First-principles data

Ni5Pd2Zn (No. 139)
functional: DFT-r2SCAN
magnetic moment: 0.4 Bohr magnetons per atom

MnCuCo4Sn2 (P4/mmm)
functional: WC
magnetic moment: 0.7 Bohr magnetons per atom

Mn2Fe3GaS8 (No. 166)
functional: HISS
magnetic moment: 0.9 Bohr magnetons per atom

Nb4VC4 (No. 87), on the lattice of Nb4ZrC4
functional: DFT-PBEsol
magnetic moment: 0.1 Bohr magnetons per atom

UPSe (No. 129), +2.4% uniaxial strain along [001], other dimensions held
functional: DFT-PBEsol
magnetic moment: 0.7 Bohr magnetons per atom
experiment: unstrained UPSe (I4/mmm): saturation moment per atom 0.3433 μB (5 K, spontaneous moment from easy-axis magnetisation)

NpSi2 (No. 15), +1.5% biaxial strain in the (001) plane
functional: DFT (LDA)
magnetic moment: 0.0 Bohr magnetons per atom

Nb2Re2Se5Te3 (No. 156), on the lattice of Pt2Re2Se5Te3
functional: rev-vdW-DF2
magnetic moment: 0.0 Bohr magnetons per atom

Li2MnSnSe4 (I-4), +3% biaxial strain in the (110) plane
functional: DFT-HSE06
magnetic moment: 0.0 Bohr magnetons per atom

U2Ni2In (No. 127)
functional: DFT-r2SCAN
magnetic moment: 0.8 Bohr magnetons per atom

Nd2Co2Al (No. 71), at 20 GPa
functional: SOGGA
magnetic moment: 1.1 Bohr magnetons per atom

Ca2MnO4 (I4/mmm), on the lattice of Ca2TaO4
functional: DFT-HSE06
magnetic moment: 0.4 Bohr magnetons per atom

La2MnZnAs2S2 (No. 115)
functional: BLYP
magnetic moment: 0.0 Bohr magnetons per atom

FeRh4AuGa2 (No. 123), -3% biaxial strain in the (001) plane
functional: DFT-PBEsol
magnetic moment: 0.5 Bohr magnetons per atom

PdPtNi6 (No. 187), spins alternating (0001) planes
functional: DFT-PBEsol
magnetic moment: 0.0 Bohr magnetons per atom

CoCu3In4 (No. 123)
functional: N12
magnetic moment: 0.1 Bohr magnetons per atom

Cr5Ir (No. 123), +1.5% biaxial strain in the (001) plane
functional: AM05
remark: doubtful: the smearing may have much effect on the result
magnetic moment: 0.1 Bohr magnetons per atom